Calculated properties

With optB86b-vdW, we obtain for La2ScAlO6 [P4/mmm] (at 3 GPa) a theoretical direct band gap of 2.968 eV. With HSE06@PBE, we obtain for a two-dimensional crystal of In<sub>2</sub>TaNbP<sub>4</sub>I<sub>4</sub> (at the lattice parameters of In<sub>2</sub>TaNbP<sub>4</sub>Br<sub>4</sub>) a theoretical direct band gap of 0.840 eV. With PBEsol, we obtain for CsSr2AsCl2 [P-6m2] (+1.5% shear strain between [0001] and [1-100]) a theoretical direct band gap of 0.481 eV. With HSE06, we obtain for Hg<sub>2</sub>Zn<sub>3</sub>S<sub>4</sub>Se [R3m] a theoretical direct band gap of 1.382 eV. With B3LYP, we obtain for AlSc<sub>2</sub>N<sub>3</sub> [P-3m1] a theoretical direct band gap of 3.507 eV. With PBE0, we obtain for a two-dimensional crystal of GaS (gallium(II) sulfide) a theoretical direct band gap of 3.958 eV. With PBE, we obtain for CaBi2SnO6 [R-3] (+1.5% biaxial strain in the (0001) plane, other dimensions held) a theoretical direct band gap of 2.988 eV. With PBE, we obtain for Ba<sub>4</sub>CaZr<sub>5</sub>O<sub>15</sub> [Cmmm] a theoretical direct band gap of 3.334 eV. Calculations on RbBe<sub>2</sub>BO<sub>3</sub>F<sub>2</sub> [R32] (under uniaxial strain of -2% in the [0001] direction) with PBEsol yield a theoretical direct band gap of 6.191 eV. Measurements on unstrained RbBe2BO3F2 (R32) find an optical gap of 8.18 eV (UV absorption edge). Calculations on AuCuO [Cmme] (at 1.5 GPa) with HSE06 yield a theoretical direct band gap of 1.393 eV. Calculations on moissanite-6H (silicon carbide) (at 12 GPa, starting from the P63mc structure (form 2)) with HSE06@PBE yield a theoretical direct band gap of 4.176 eV. Experimentally, SiC (3C, F-43m) at ambient pressure has a smallest direct gap of 6.0 eV (298 K). With PBEsol, we obtain for Cs<sub>2</sub>ScAgCl<sub>6</sub> [P4/mmm] a theoretical direct band gap of 2.308 eV. With GLLB-SC, we obtain for Mg2Cd2SeTe3 [Fmm2] (+0.8% biaxial strain in the (001) plane) a theoretical direct band gap of 2.644 eV. Calculations on InAlB2N4 [Pm] (+3% biaxial strain in the (010) plane, other dimensions held) with HSE06@PBE yield a theoretical direct band gap of 1.503 eV. Calculations on NaBiO<sub>3</sub> (sodium bismuthate(V)) [C2/m] with LAK yield a theoretical direct band gap of 1.660 eV. With LDA, we obtain for Al<sub>3</sub>B<sub>5</sub>N<sub>8</sub> [Pmm2] (at 2 GPa) a theoretical direct band gap of 2.749 eV.